DFT results

Formula & Symmetry & Case & lab value & Theory & Result \\
\hline
MgBeGe$_2$As$_4$ & #82 & - & - & HSE06 & calculated direct gap E$_g$,dir 1.516 eV; direction-averaged hole mass m$_h$ (harmonic mean) 0.204 mₑ \\
Sc$_2$InN$_3$ & #164 & at 8 gigapascals & - & r2SCAN0 & calculated direct gap E$_g$,dir 4.332 eV \\
cubic perovskite CsHgF$_3$ & - & under biaxial strain of -3.6% in the (111) plane, other dimensions fixed & - & PBEsol+D3(BJ) & calculated direct gap E$_g$,dir 3.566 eV \\
Al$_2$PSb & #160 & at 2 gigapascals & - & MS-B86bl & calculated direct gap E$_g$,dir 0.895 eV \\
wurtzite GaP & - & biaxially strained by +0.75% in the (10-10) plane & GaP (P63mc): band gap = 2.19 eV (nanostructure, film, 10 K, photoluminescence excitation) & M06-SX & calculated direct gap E$_g$,dir 2.301 eV \\
As1 Ga1 S4 & I-4 & - & - & GGA-PBEsol & calculated direct gap E$_g$,dir 1.939 eV \\
TiSiC$_2$ & #186 & biaxially strained by -1.5% in the (10-10) plane & - & LDA & calculated direct gap E$_g$,dir 0.949 eV \\
SiC & #136 & - & SiC (cubic, F-43m): smallest direct gap = 6.0 eV (300 K) & AK13 & calculated direct gap E$_g$,dir 3.783 eV \\
GaBrI$_2$ & #12 & at 4.5 gigapascals & - & HISS+SOC & calculated direct gap E$_g$,dir 3.413 eV \\
Sr$_3$Hf$_2$PbO$_9$ & #164 & in the Ba$_3$Hf$_2$PbO$_9$ lattice & - & r²SCAN & calculated direct gap E$_g$,dir 3.514 eV \\
MgZn$_3$S$_4$ & #115 & in the CdZn$_3$S$_4$ lattice & Zn0.75Mg0.25S (alloy, P63mc): band gap = 3.95 eV (film, 300 K, optical transmission) & TASK & calculated direct gap E$_g$,dir 4.025 eV \\
In$_3$AlN$_4$ & #38 & - & - & HSE06 & calculated direct gap E$_g$,dir 1.232 eV \\
AgGaSiSe$_4$ & #82 & - & - & LDA & calculated direct gap E$_g$,dir 1.540 eV \\
CsCaCl3 & P4/mbm & - & - & DD-PBE0 & calculated direct gap E$_g$,dir 8.720 eV \\
BaLuO6I & P312 & +1% biaxial strain in the (0001) plane & - & PBEsol+D3(BJ) & calculated direct gap E$_g$,dir 1.792 eV \\
AlB2As3 & I-4m2 & at 5 GPa & - & LDA+SOC & calculated direct gap E$_g$,dir 0.481 eV \\
chalcopyrite ZnSnAs$_2$ & - & biaxially strained by -1% in the (001) plane & unstrained ZnSnAs2 (I-42d): band gap = 0.7 eV & HSE12s & calculated direct gap E$_g$,dir 0.863 eV; E$_{strained}$ − E$_{unstrained}$ 1.704 meV per atom; average in-plane stress (tensile positive) -1.014 GPa \\
CsSr2F5 & I4/mmm & - & - & HISS & calculated direct gap E$_g$,dir 8.978 eV \\
CdSeO$_4$ & #31 & in the MgSeO$_4$ lattice & - & LDA & calculated direct gap E$_g$,dir 2.261 eV \\
GeSi$_4$C$_4$Sn & #82 & - & - & revM06 & calculated direct gap E$_g$,dir 3.295 eV \\
In$_2$Ga$_2$AsP$_3$ & #160 & at 2 gigapascals & - & HSE06 & calculated direct gap E$_g$,dir 0.814 eV \\
Mg$_2$Cd$_2$HgTe$_5$ & #160 & under biaxial strain of -3.6% in the (0001) plane, other dimensions fixed & - & HSEsol+SOC & calculated direct gap E$_g$,dir 1.201 eV; E$_{strained}$ − E$_{unstrained}$ 28.84 meV per atom; average in-plane stress (tensile positive) -4.118 GPa \\
CdInSbSe & #160 & - & - & HSE06 & calculated direct gap E$_g$,dir 0.417 eV \\
Cd$_6$SeS$_3$Te$_2$ & #5 & +3.6% shear, axes [100] and [010] & - & EV93 & calculated direct gap E$_g$,dir 1.149 eV \\